α-NaBH4 [F-43m]
functional: PBEsol
volume: 9.0 Å³/atom

tetragonal scandium indium yttrium nitride Sc2InY2N5 [I4mm]
functional: LAK
volume: 13.4 Å³/atom

ZnGa2GeN4 [I-42m]
functional: r2SCAN
volume: 11.4 Å³/atom

cubic Sc-Ta-Mo compound ScTaMo4 [F-43m]
functional: SOGGA
volume: 17.0 Å³/atom

tetragonal molybdenum ruthenium germanide MoRu3Ge2 [P4/mmm]
functional: PET-OMAD-S (machine-learned potential)
volume: 13.7 Å³/atom

MgYZn4 [P6/mmm]
functional: optPBE-vdW
volume: 18.8 Å³/atom

tetragonal copper indium telluride CuInTe2 [I-42d], uniaxial strain ε = -2% along [100]
functional: SCAN+rVV10
volume: 29.4 Å³/atom
expt.: unstrained CuInTe2 (I-42d): volume 29.33 Å³/atom (diffraction)

La3ZnIn2 [P4/mmm]
functional: WC
volume: 28.2 Å³/atom

Mo6IrPt [P4/mmm]
functional: PBEsol
volume: 15.0 Å³/atom

hexagonal C1 In1 O1 Y1 [P6_3mc]
functional: MACE-MPA-0+D3(BJ) (machine-learned potential)
volume: 16.1 Å³/atom

orthorhombic Sc-Al-Ga compound Sc2AlGa [Amm2]
functional: r2SCAN+D3(BJ)-ATM
volume: 19.6 Å³/atom

tetragonal Mg-Zn-In compound Mg4Zn3In [P4/mmm]
functional: r2SCAN+D3(BJ)
volume: 18.3 Å³/atom

orthorhombic strontium platinum oxide SrPtO3 [Imma], +1% biaxial strain parallel to (100)
functional: HISS
volume: 12.2 Å³/atom

rhombohedral Cl1 Li2 O6 Sc1 [R-3]
functional: r2SCAN
volume: 9.1 Å³/atom

triclinic Br3 Ca1 Cl3 Mg1 Tl2 [P1]
functional: MACE-MPA-0 (machine-learned potential)
remark: doubtful: the cells may differ in a second way, such as a distortion that only some of them made, so their differences needn't come from the stated change
volume: 30.4 Å³/atom

MgNdCo2P2 [P-3m1]
functional: BEEF-vdW
volume: 15.5 Å³/atom

monoclinic cesium rubidium copper phosphide Cs3RbCu2P2 [Pm], -2.4% biaxial strain parallel to (100)
functional: SevenNet-l3i5 (machine-learned potential)
remark: doubtful: it relaxed to a cell whose proportions differ from the given one's by over 8%
volume: 32.0 Å³/atom

tetragonal lanthanum cobalt aluminum silicide La2Co2AlSi [P4mm]
functional: HSE06
volume: 20.8 Å³/atom

monoclinic Al1 Si1 Te3 [C2/m], +1.5% biaxial strain parallel to (001)
functional: r2SCAN+rVV10
volume: 29.9 Å³/atom

triclinic Cl5 Cu1 F1 Li1 Sr1 [P1]
functional: r2SCAN
volume: 21.4 Å³/atom

rhombohedral aluminum scandium gallium nitride Al2ScGaN4 [R3m]
functional: PET-OMAD-S+D3(BJ) (machine-learned potential)
volume: 9.1 Å³/atom

Be3HgS3Se [P3m1]
functional: SevenNet-0+D3(BJ) (machine-learned potential)
volume: 17.1 Å³/atom

rhombohedral Hg1 In1 P1 Te1 [R3m], +3% biaxial strain parallel to (10-10)
functional: HSE12s
volume: 31.0 Å³/atom

cubic Ag-Au-In compound Ag3AuIn8 [Pm-3m]
functional: PBEsol
volume: 23.5 Å³/atom

cubic barium rhodium tantalum oxide Ba2RhTaO6 [Fm-3m]
functional: Hartree-Fock
volume: 13.6 Å³/atom

trigonal O6 Pb1 Ra1 S1 [P312]
functional: PET-MAD-S 1.6 (machine-learned potential)
volume: 15.1 Å³/atom

HgCd3SSe3 [Cm]
functional: SevenNet-0 (machine-learned potential)
volume: 29.2 Å³/atom

O [Cmcm], at 3 GPa
functional: LDA
volume: 9.4 Å³/atom

cubic strontium iron hydride Sr2FeH6 [Fm-3m]
functional: r2SCAN
volume: 11.3 Å³/atom

monoclinic As1 Os1 Se1 [P2_1/c]
functional: HSE06
volume: 17.5 Å³/atom

cubic Ca-Li-Sc-In compound CaLiScIn [F-43m]
functional: SevenNet-l3i5 (machine-learned potential)
volume: 25.0 Å³/atom

monoclinic sodium lanthanum yttrium selenide Na2LaYSe4 [P2/m]
functional: r2SCAN
volume: 27.1 Å³/atom